{"compound": "FeNi intermetallic", "space_group": "Pmma", "method": "r2SCAN", "V/N [Å³/atom]": 11.3, "observed": "FeNi (P4/mmm): volume 11.49 Å³/atom (diffraction)"}
{"compound": "platinum bismuth telluride (PtBi₂Te)", "space_group": "Pnma", "method": "r2SCAN+rVV10", "V/N [Å³/atom]": 26.7}
{"compound": "barium titanium oxide (BaTiO₃)", "space_group": "C2/c", "method": "r2SCAN", "V/N [Å³/atom]": 17.8, "observed": "BaTiO3 (R3m): volume 12.84 Å³/atom (diffraction)"}
{"compound": "yttrium platinum germanide (YPt₂Ge₂)", "space_group": "C2/m", "method": "r2SCAN", "V/N [Å³/atom]": 18.6}
{"compound": "vanadium manganese cobalt germanide (VMnCoGe)", "space_group": "F-43m", "method": "r2SCAN", "V/N [Å³/atom]": 11.9}
{"compound": "Au₂Bi₃ intermetallic", "space_group": "C2/c", "method": "r2SCAN+rVV10", "V/N [Å³/atom]": 27.5}
{"compound": "Rb4NaF6", "space_group": "R-3c", "method": "r2SCAN", "V/N [Å³/atom]": 19.5}
{"compound": "GeTe", "space_group": "Pmmn", "method": "r2SCAN+rVV10", "V/N [Å³/atom]": 26.7, "observed": "GeTe (Fm-3m): volume 27.16 Å³/atom (diffraction)"}
{"compound": "lanthanum nickel palladium arsenide (La₂NiPd₃As₄)", "space_group": "P-4m2", "method": "r2SCAN", "V/N [Å³/atom]": 19.2}
{"compound": "CsRbAs2S4", "space_group": "C2", "method": "r2SCAN+rVV10", "V/N [Å³/atom]": 32.3}
{"compound": "C₂₈H₈F₁₀S₄", "space_group": "P-1", "method": "r2SCAN+rVV10", "V/N [Å³/atom]": 11.4, "observed": "volume 11.87 Å³/atom (153 K, diffraction)"}
{"compound": "GeLaRuSi", "space_group": "P2₁/m", "method": "r2SCAN", "V/N [Å³/atom]": 19.7}